DFT results

MoP (space group P-6m2) was studied in vdW-DF-cx (remark: without LO-TO splitting), where its highest optical phonon frequency at Γ equals 411 cm⁻¹. When MoP (P-6m2) is measured, the highest zone-centre phonon is 409 cm⁻¹ (single crystal, Raman at room temperature). Within SevenNet-0 (machine-learned potential), InAl3P2Sb2 (space group R3m, #160) is found to have a cell volume per atom of 26.8 Å3/atom. WRuO4 (space group Cmmm, #65) was studied in r2SCAN, where its near-Fermi-level density of states (DOS, window half-width ≈ 0.2 eV) equals 0.422 states/eV per atom. Within PBEsol, NiSe (space group Fm-3m) (+1% biaxial strain in the (001) plane) is found to have a theoretical density of 7.648 g/cc, a mean nearest-neighbor separation of 2.439 Å, a shortest bond length from Se to its first coordination sphere of 2.439 Å, a longest Se–neighbour distance in the first coordination sphere of 2.475 Å and a strain component in the direction normal to (001) of -0.495 %. As measured, unstrained NiSe (phase not stated) has a density of 7.2 g/cm³ (300 K). Zr3TiO8 (space group Amm2, #38) was studied in PBE (remark: doubtful), where its conduction-band effective mass equals 2.48 m_e. Within PBE0, zinc-blende InP (space group F-43m) (-1.5% uniaxial strain along [110]) is found to have a calculated bandgap of 1.96 eV. Experimentally, unstrained InP (zincblende, F-43m) has a band gap of 1.41 eV (0 K). GaScN2 (space group P3m1, #156) (at the lattice parameters of GaAlN2) was studied in GLLB-SC, where its conduction-band effective mass equals 0.29 m_e. HfWTi2O8 (space group Pm, #6) (-3% uniaxial strain parallel to [100]) was studied in r2SCAN, where its unit-cell parameter a equals 4.580 Å, its unit cell dimension b equals 3.029 Å, its c equals 9.611 Å, its theoretical density equals 7.298 g/cc, its mean nearest-neighbor separation equals 1.965 Å and its shortest bond length from W to its first coordination sphere equals 1.887 Å. anatase-type ZrO2 (space group I41/amd) (-1.5% uniaxial strain along [001]) was studied in rigid-ion Morse (force field), where its strain energy equals 1.830 meV per atom and its uniaxial stress (tension positive) equals -2.733 GPa. BaCaHf2O6 (space group P4mm, #99) (ordered P4mm structure with 67% unlike-atom pairs) was studied in optB88-vdW (remark: doubtful: it includes the strain energy of another functional's geometry), where its relative energy vs. I4mm ordering equals -1.203 meV per atom. Within r2SCAN, LiVPO5 (space group Aem2, #39) is found to have a calculated band gap on the k-point mesh, which may exceed the true gap (0 if below 0.1 eV) of 1.29 eV. Within PBEsol, corundum-type In2O3 (space group R-3c) (-1.6% biaxial strain in the (0001) plane) is found to have a unit-cell parameter a of 5.430 Å, a c of 14.81 Å, a theoretical density of 7.316 g/cc, a mean nearest-neighbor separation of 2.118 Å, a shortest bond length from O to its first coordination sphere of 2.118 Å and a longest O–neighbour distance in the first coordination sphere of 2.248 Å. Measurements on unstrained In2O3 (rhombohedral, R-3c) find a density of 7.31 g/cm³ (calculated from the unit cell). Measurements on unstrained In2O3 (α, corundum, R-3c) find a = 5.487, c = 14.51 Å. Within LDA, Ga2BAl3N6 (space group P31m, #157) (+2% biaxial strain in (0001), no Poisson relaxation) is found to have a calculated bandgap of 3.00 eV. A two-dimensional structure of GaTe (gallium telluride) (biaxially strained in plane by +1.6%) was studied in LDA, where its conduction band minimum below the vacuum level equals 4.02 eV. Within PBE, Mn2SeTe (space group P-6m2) is found to have a magnetic moment of 0.00 μB per atom. CrSSe (space group P3m1, #156) ((0001) biaxial strain, ε = -0.5%) was studied in rev-vdW-DF2, where its strain component in the direction normal to (0001) equals 0.487 %. Within PBE, HfTiSiGe (space group Pmm2, #25) (external pressure of 8 GPa) is found to have a longest Hf–neighbour distance in the first coordination sphere of 3.003 Å and a ΔV/V of -6.435 %. Pb2HfTiO6 (space group Fm-3m, #225) (+1.2% uniaxial strain parallel to [110]) was studied in r2SCAN, where its cell volume per atom equals 13.1 Å3/atom. Within rev-vdW-DF2, Y2CH2 (space group I-4m2, #119) is found to have a calculated bandgap of 0.40 eV. AgAsCl4 (space group P-1, #2) (at the lattice parameters of AgSbCl4) was studied in PBE+D3(BJ), where its mean nearest-neighbor separation equals 2.472 Å and its ⟨d⟩ from the As site to its 4 NNs equals 2.459 Å. SrSbSe2F (space group P4/nmm, #129) ((001) biaxial strain, ε = +2.4%) was studied in r2SCAN+D3(BJ), where its strain energy equals 8.145 meV per atom and its average in-plane stress (tensile positive) equals 2.655 GPa. HfTi2N2O (space group I4mm, #107) ((001) biaxial strain, ε = -4.5%) was studied in LDA, where its near-Fermi-level density of states (DOS, window half-width ≈ 0.2 eV) equals 0.346 states/eV per atom, its strain energy equals 97.15 meV per atom and its average in-plane stress (tensile positive) equals -36.01 GPa. A sheet of Mn2AsPS6 was studied in HSE06, where its maximum local spin moment equals 4.236 Bohr magnetons. B2NP (space group P-3m1) was studied in LDA, where its cell volume per atom equals 10.5 Å3/atom. Ni3Ag3Sn2 (space group Amm2, #38) was studied in PBEsol, where its unit-cell parameter a equals 4.440 Å, its unit cell dimension b equals 5.621 Å, its c equals 9.801 Å, its theoretical density equals 10.01 g/cc, its mean nearest-neighbor separation equals 2.659 Å and its shortest bond length from Ni to its first coordination sphere equals 2.595 Å. Within PET-OMAD-S+D3(BJ) (machine-learned potential), Sc3InN4 (space group R-3m) is found to have a cell volume per atom of 11.2 Å3/atom. Within PBEsol, spinel ZnIn2O4 (space group Fd-3m) is found to have a cell volume per atom of 12.7 Å3/atom. Sn2Ge3Pb3 (space group Pm, #6) was studied in SevenNet-0 (machine-learned potential), where its formation enthalpy equals 0.20 eV atom⁻¹. TaNb2TiC3 (space group R3m, #160) was studied in PBEsol, where its calculated bandgap equals 0.00 eV. Within PBE+rVV10L, TaNbN2 (space group P-6m2, #187) is found to have a formation enthalpy of -1.21 eV atom⁻¹. NbWTe4 (space group P-6m2, #187) (+1.2% uniaxial strain parallel to [1-100]) was studied in rev-vdW-DF2, where its near-Fermi-level density of states (DOS, window half-width ≈ 0.2 eV) equals 0.570 states/eV per atom, its strain energy equals 1.012 meV per atom and its uniaxial stress (tension positive) equals 1.182 GPa. Within r2SCAN, Nb2CuAl (space group Pmmm, #47) ((001) biaxial strain, ε = +0.5%) is found to have a unit-cell parameter a of 2.845 Å, a unit cell dimension b of 4.038 Å, a c of 5.513 Å, a theoretical density of 7.246 g/cc, a mean nearest-neighbor separation of 2.737 Å and a shortest bond length from Al to its first coordination sphere of 2.757 Å.